At the r2SCAN meta-GGA level, O5RuSr3 (#62) shows a magnetic moment of 0.00 μB/atom.
According to r2SCAN meta-GGA, CHf2 (#136) has an E_f of -0.70 eV atom⁻¹.
According to r²SCAN+rVV10, PtVSbS6 (P-1) has a mean atomic volume of 20.5 Å3/atom.
At the r²SCAN+rVV10 level, Cr2O6Te (#162) shows a maximum local magnetic moment of 2.28 μB, a volume magnetization μ0M of 0.00 T and an energy by which FM order is favored over the best competing order of -168.3 meV per magnetic atom. When Cr2O6Te (P42/mnm) is measured, the ordered moment is 2.45 μB (for Cr, 4.2 K).
According to r²SCAN+rVV10, PdTe2Tl2 (#55) has a calculated density of 8.77 g cm⁻³, an energy relative to the most stable decomposition products of 10 meV atom⁻¹, a cohesive energy per atom of 3.19 eV atom⁻¹ and a DOS at the Fermi level of 0.14 per eV per atom.
According to r2SCAN meta-GGA, RbAu (rubidium auride) (#194) has a mean atomic volume of 35.4 Å3/atom. Experiment gives RbAu (Pm-3m) a volume of 34.64 Å³/atom (diffraction).
At the r2SCAN meta-GGA level, BNiPd5 (#8) shows a calculated density of 10.55 g cm⁻³, an energy relative to the most stable decomposition products of 68 meV atom⁻¹, a cohesive energy per atom of 4.60 eV atom⁻¹ and a DOS at the Fermi level of 0.49 per eV per atom.
At the r2SCAN meta-GGA level, CoRu (#194) shows a magnetic moment of 0.00 μB/atom.
At the HSE06 hybrid DFT level, Na2O6TeZr (#14) shows an E_f of -2.10 eV atom⁻¹.
At the r²SCAN+rVV10 level, MoSe3Y (#12) shows an E_f of -1.36 eV atom⁻¹.
At the r²SCAN+U level, CuBeO2 (P41212) shows a mean atomic volume of 8.9 Å3/atom.
At the r2SCAN meta-GGA level, CoSn2Si2 (P1) shows a magnetic moment of 0.00 μB/atom.
At the r2SCAN meta-GGA level, Pb2PoS (P-3m1) shows a B0 of 46 GPa.
At the r2SCAN meta-GGA level, CrMo2Si2 (#127) shows a maximum local magnetic moment of 2.94 μB, a volume magnetization μ0M of 0.00 T, a Fermi-level spin polarization magnitude of 0.00 % and an energy by which FM order is favored over the best competing order of -140 meV per magnetic atom.
At the r²SCAN+U level, Fe3O2F5 (P21/c) shows a maximum local magnetic moment of 3.89 μB, a volume magnetization μ0M of 0.00 T and an energy by which FM order is favored over the best competing order of -211 meV per magnetic atom.
At the r2SCAN meta-GGA level, fluorite-type platinum dialuminide shows a magnetic moment of 0.00 μB/atom.
At the r²SCAN+rVV10 level, CdGa3Nb5 (#193) shows an E_f of -0.22 eV atom⁻¹.
According to r²SCAN+rVV10, Bi2Se3 (bismuth selenide) (#58) has a magnetic moment of 0.00 μB/atom.
At the r2SCAN meta-GGA level, a (110)-oriented surface of pyrochlore Cd2O7Ru2 shows an E_vac − E_VBM of 5.88 eV.
At the HSE06 hybrid DFT level, CoO3Rb2 (#64) shows a magnetic moment of 0.00 μB/atom.
According to r²SCAN+rVV10, HfNScSe2 (#166) (no spin) has a mean atomic volume of 19.0 Å3/atom.
According to r²SCAN+rVV10, Cu2Se3 (Pmn21) has a calculated band gap of 0.00 eV.
According to r2SCAN meta-GGA, CoIn2Tb (#51) has an E_f of -0.37 eV atom⁻¹.
At the r²SCAN+DMFT at 600 K with a fixed double counting, paramagnetic level, TiFeAl (Imma) (double counting: fixed, bands: r2scan, kelvin: 600) shows an energy gap from paramagnetic DMFT of 0.0 eV, a largest persistent on-site moment along one axis in the paramagnetic DMFT solution of 0.80 μB and a maximum DMFT instantaneous local moment √⟨m_z²⟩ of 1.91 μB.
According to r2SCAN meta-GGA, ScTi2C2N (P3m1) has an E_f of -1.27 eV atom⁻¹.
At the r2SCAN meta-GGA level, AlC2Tc (#194) shows a calculated density of 6.60 g cm⁻³, an energy relative to the most stable decomposition products of 307 meV atom⁻¹ and a cohesive energy per atom of 6.21 eV atom⁻¹.
According to HSE06 hybrid DFT, Fr2Te (#225) has a calculated band gap of 2.12 eV.
According to r²SCAN+U, Cu5MnO4 (P21/c) has a maximum local magnetic moment of 3.40 μB, a volume magnetization μ0M of 0.00 T and an energy by which FM order is favored over the best competing order of -26 meV per magnetic atom.
According to r²SCAN+rVV10, Bi2WO6 (bismuth tungstate) (#42) has an E_f of -1.89 eV atom⁻¹. As measured, Bi2WO6 (Pca21) has a formation enthalpy of -1.659 eV/atom (oxide-melt solution calorimetry).
At the HSE06 hybrid DFT level, Cs23O35Ti12 (#1) shows a calculated direct gap Eg^dir of 3.39 eV, a calculated density of 4.17 g cm⁻³ and an energy relative to the most stable decomposition products of 24 meV atom⁻¹.
At the r²SCAN+D4 level, 1T-titanium diselenide (#164) shows a mean atomic volume of 22.3 Å3/atom. When it is measured, the volume is 21.60 Å³/atom (diffraction).
According to r²SCAN+rVV10, O5PtSn3 (#8) has an E_f of -1.66 eV atom⁻¹.